Simulation summary

* ScTi₄TaGa₈ (space group C2/m): WC DOS near EF (about ±0.4 eV) 0.682 states/eV per atom
* Hf₂SnNbO₈ (space group Amm2): revTPSS (remark: doubtful) DOS near EF (about ±0.4 eV) 0.224 states/eV per atom
* Sr₃Pt₂O₇ (space group C2/m): PBEsol DOS near EF (about ±0.4 eV) 0.227 states/eV per atom
* ZrPtSi (space group P4₂22): PBE DOS near EF (about ±0.4 eV) 0.662 states/eV per atom
* Hf₃Ni₄ (space group R-3), lattice fixed to that of Ti₃Ni₄: r²SCAN DOS near EF (about ±0.4 eV) 0.528 states/eV per atom
* TaSn₃Se₈ (space group P2/m), -0.5% isotropic strain within the (010) plane: LDA DOS near EF (about ±0.4 eV) 0.238 states/eV per atom
* Nb₅MoN₆ (space group P-6m2), +1.6% isotropic strain within the (0001) plane: PBEsol DOS near EF (about ±0.4 eV) 0.197 states/eV per atom, E_strain 12.14 meV/atom, average in-plane stress (tensile positive) 11.53 GPa
* TiV₂NbO₈ (space group Cmmm): PBEsol DOS near EF (about ±0.4 eV) 0.449 states/eV per atom, degree of spin polarisation around EF 84.98 %, maximum local spin moment 1.294 μ_B
* Re4S5Se3 (space group P3m1): PBE+D3(BJ) DOS near EF (about ±0.4 eV) 0.745 states/eV per atom
* CdCo₂O₃ (space group C2/m), -1% isotropic strain within the (001) plane: PBE DOS near EF (about ±0.4 eV) 0.650 states/eV per atom, maximum local spin moment 2.356 μ_B, E_strain 1.875 meV/atom, average in-plane stress (tensile positive) -2.304 GPa
* MnN (space group I-4m2), under biaxial strain of +1.5% in the (001) plane, other dimensions fixed: PBE DOS near EF (about ±0.4 eV) 0.860 states/eV per atom, maximum local spin moment 1.805 μ_B, average in-plane stress (tensile positive) 4.945 GPa; vs measured: unstrained MnN (theta-MnN, tetragonally distorted NaCl type, I4/mmm): ordered moment 3.3 μB (for Mn, 300 K, neutron powder diffraction)
* Pb3Mo2O7 (space group I4/mmm): PBE DOS near EF (about ±0.4 eV) 0.425 states/eV per atom
* ordered Hf₀.₂Ti₀.₈Se₂ (space group P-3m1), +1.5% [1-100] uniaxial strain, lateral dimensions fixed: optB88-vdW DOS near EF (about ±0.4 eV) 0.283 states/eV per atom
* Ti₂VCN₂ (space group C2/m), C2/m-ordered: PBEsol DOS near EF (about ±0.4 eV) 0.433 states/eV per atom, relative energy vs. Immm ordering -2.040 meV/atom
* MnPd₂Sb (space group P4/mmm), ferromagnetic: PW91 DOS near EF (about ±0.4 eV) 0.654 states/eV per atom, degree of spin polarisation around EF -10.74 %, maximum local spin moment 3.975 μ_B; vs measured: MnPd2Sb (Fm-3m): ordered moment 4.4 μB (for Mn, magnetic and neutron diffraction study)
* Ta₂NbC₃ (space group C2/m), Immm-ordered: r2SCAN+rVV10 DOS near EF (about ±0.4 eV) 0.316 states/eV per atom
* Nb₄S₃Se₄Te (space group P3m1), lattice fixed to that of Mo₄S₃Se₄Te: LDA (remark: doubtful) DOS near EF (about ±0.4 eV) 0.792 states/eV per atom
* W₃AlC₂ (space group P6₃/mmc): PBE DOS near EF (about ±0.4 eV) 0.613 states/eV per atom
* In2B5AlN8 (space group P3m1): PBE DOS near EF (about ±0.4 eV) 0.066 states/eV per atom
* NbMo₃S₇Se (space group P3m1), at a pressure of 8 GPa: PBE+D3(BJ) DOS near EF (about ±0.4 eV) 0.193 states/eV per atom
* HfZr₂TaN₄ (space group P3m1): SCAN DOS near EF (about ±0.4 eV) 0.308 states/eV per atom
* Fe₈Co₇Ni (space group P4/mmm), -1% isotropic strain within the (001) plane: PBE DOS near EF (about ±0.4 eV) 0.816 states/eV per atom, degree of spin polarisation around EF -60.56 %, maximum local spin moment 2.806 μ_B, average in-plane stress (tensile positive) -1.972 GPa
* RuCo2NiSi8 (space group P4/mmm), at 8 GPa: r²SCAN DOS near EF (about ±0.4 eV) 0.311 states/eV per atom
* LaIn₆ (space group P4/nbm): PBE DOS near EF (about ±0.4 eV) 0.263 states/eV per atom
* ordered Ta₀.₅Nb₀.₅B (space group Cc): PBEsol DOS near EF (about ±0.4 eV) 0.219 states/eV per atom, relative energy vs. Amm2 ordering 0.717 meV/atom
* SbB₅P₆ (space group Amm2): PBE+D3 DOS near EF (about ±0.4 eV) 0.283 states/eV per atom
* HfNbO₄ (space group P2₁2₁2): LAK DOS near EF (about ±0.4 eV) 0.474 states/eV per atom
* WTe2 (space group Pmn21), -1.2% biaxial strain in the (001) plane: rev-vdW-DF2 DOS near EF (about ±0.4 eV) 0.262 states/eV per atom, E_strain 3.790 meV/atom, average in-plane stress (tensile positive) -2.037 GPa
* Pt₂HgS₃ (space group P-3m1), lattice fixed to that of Pt₂HgSe₃: PBE DOS near EF (about ±0.4 eV) 0.221 states/eV per atom
* HfTaMoC₃ (space group P-3m1), -1.5% [11-20] uniaxial strain: PBEsol DOS near EF (about ±0.4 eV) 0.342 states/eV per atom, E_strain 4.054 meV/atom, uniaxial normal stress (compression negative) -7.286 GPa
* CuGe₂N₃ (space group Cmc2₁), -0.8% isotropic strain within the (001) plane: PBEsol DOS near EF (about ±0.4 eV) 0.043 states/eV per atom
* ZrWN₂ (space group P3m1): PBEsol DOS near EF (about ±0.4 eV) 0.363 states/eV per atom